* zinc-blende ZnSe in F-43m, (110) surface, 10.0 Å film: GGA-PBEsol surface energy γ 0.4 J m-2 [expt.: surface energy = 0.6 J/m² ((110) face, fracture energy, fracture experiments)]
* ordered Si0.75Ge0.25C in P-43m: GGA-PBEsol K0 212 GPa
* GeTiO3 in R-3, sheet, 1L nanosheet: DFT-LDA (remark: doubtful: it includes the strain energy of another functional's geometry) formation energy from the elements -2.5 eV/atom
* TaNbSe2Te2 in P-6m2, Ga substituting for Nb, 1 in 4: GGA-PBE (remark: doubtful: it includes the strain energy of another functional's geometry) energy of substitution 2.9 eV
* AgCoAl(100) surface in I4mm, t_film = 5.8 Å: GGA-PBE WF 4.2 eV
* GaAlAs2 in Cm: HSE calculated largest spacing between adjacent energy levels near the Fermi level 1.715 eV, calculated energy of the lowest unoccupied state relative to the highest occupied state 1.715 eV
* Bi2SbAsSeTe5 in Pm, sheet, 2 layers thick: r2SCAN+rVV10 calculated direct band gap 0.528 eV
* ordered Hf0.5Zr0.5N in P4/mmm: SevenNet-0 (machine-learned potential) K0 270 GPa
* CdCl2 in R-3m, sheet, 3 layers thick: r²SCAN ionisation energy 8.4 eV
* Sb4SeTe5 in P2/m, sheet, 1 layer: HSEsol ionisation energy 5.3 eV
* MgRuSn4 in I4/mcm: GGA-PBEsol cell length a 6.738 Å, unit-cell edge length c 11.23 Å [expt.: a = 6.747, c = 11.181 Å (diffraction)]
* MnP-type NiSi: GGA-PBE formation energy from the elements -0.5 eV/atom [expt.: formation enthalpy = -21.41 kcal/mol, or -0.4642 eV/atom (298 K)]
* LaAlH6 in R-3m, (11-20) surface, 9.7 Å film: GGA-PBEsol surface energy γ 0.6 J m-2
* B1 PbSe(110) surface, t_film = 13.2 Å: GGA-PBE ⟨dNN⟩ 2.906 Å, slab thickness between the outermost nuclei 11.01 Å, closest atom–atom distance 2.886 Å
* HfZr2TiO8 in I-4: HSE03 calculated largest spacing between adjacent energy levels near the Fermi level 4.787 eV, calculated energy of the lowest unoccupied state relative to the highest occupied state 4.787 eV
* TaMnGe4 in C2/m: DFT-LDA closest atom–atom distance 2.566 Å
* HfZrSi2S2 in Imma: GGA-PBE (remark: doubtful) G_VRH 83.65 GPa, VRH Young's modulus 206.2 GPa, ν (Hill average) 0.233, polycrystalline longitudinal elastic wave velocity vl 6.141 km/s, shear sound speed (polycrystalline) 3.626 km/s, Debye characteristic temperature from elastic data 465.5 K
* ZrSSe in C2/m, sheet, 1L nanosheet: HSE06@PBE electron affinity 4.7 eV
* Cd3Se2S(010) surface in Cmc21, t_film = 3.7 Å: HSE06@PBE calculated VBM–CBM gap 2.7 eV
* CsCl-type VMn(110) surface, t_film = 15.9 Å: GGA-PBE (remark: doubtful: it includes the strain energy of another functional's geometry) surface energy γ 3.3 J m-2
* Mg5Zn2O7 in C2/m: rigid-ion Morse (force field) K0 174 GPa
* MoPt2-type VPt2(001) surface in Immm, t_film = 8.4 Å: PET-MAD-S 1.6 (machine-learned potential) surface energy γ 2.2 J m-2
* W3MoS7Te in Cm, sheet, 2 layers thick: WC calculated direct band gap 1.212 eV
* ZnGeN2 in R3m, (0001) biaxial strain ε∥ = -0.8%, ordered-cell indexing: GGA-PBEsol calculated energy of the lowest unoccupied state relative to the highest occupied state 0.000 eV
* SrInAl2Sb in P3m1: LAK electronic DOS in a window of about ±0.4 eV centered on the Fermi energy 0.247 states/eV per atom
* TaSTe in R3m, sheet, 2 layers thick: PBE+D3(BJ) (remark: doubtful) WF 4.8 eV
* Hf2SSeTe2 in P3m1, neutral S vacancy (VS), 24-atom simulation cell: rev-vdW-DF2 electronic DOS in a window of about ±0.4 eV centered on the Fermi energy 0.368 states/eV per atom
* gamma-GaSe in R3m, sheet, 3 layers thick: r2SCAN+D3(BJ) electron affinity 3.7 eV [expt.: GaSe (phase not stated): electron affinity = 3.35 eV]
* ordered InTe0.5Se0.5 in R3m, sheet, 2 layers thick: DFT-LDA (remark: doubtful) electron affinity 4.5 eV
* RhCoAl2 in P4/mmm: GGA-PBEsol formation energy from the elements -0.8 eV/atom
* B2 MgTl in Pm-3m, neutral C interstitial, 32-atom cell: r²SCAN electronic DOS in a window of about ±0.4 eV centered on the Fermi energy 0.362 states/eV per atom
* ordered TiSi0.5Ge0.5 in P-6m2, neutral Ge vacancy (VGe), 36-atom simulation cell: r²SCAN electronic DOS in a window of about ±0.4 eV centered on the Fermi energy 0.515 states/eV per atom